We ran PBEsol on MnCoNi2 in Pmmm (+1.5% uniaxial strain along [010]) and found that its computed band gap is 0.0 eV.
We ran GW (G0W0 from PBE) on In4SeS3 in Pm and found that its computed band gap is 1.3 eV.
When wurtzite GaP in P6_3mc (+2% (0001) biaxial strain) is calculated with HSE06@PBE, the computed band gap is 1.7 eV. As measured, GaP (P63mc) has a band gap of 2.19 eV (nanostructure, film, 10 K, photoluminescence excitation).
We ran PBEsol on BiLi2SbO6 in P4/m (remark: doubtful: the gap is so narrow that the bands may be crossed or inverted) and found that its computed band gap is 0.1 eV.
We ran PW91 on auricupride (Cu3Au) and found that its computed band gap is 0.0 eV. In experiments on it, the band gap is 0 eV (a metal, no gap).
We ran LDA on NiPd2PtSi4 in Pm (-1% (001) biaxial strain) and found that its computed band gap is 0.0 eV.
We ran r2SCAN on MgKP in P4/nmm and found that its computed band gap is 2.3 eV.
When a sheet of CuTe is calculated with LDA (VWN), the computed band gap is 0.0 eV.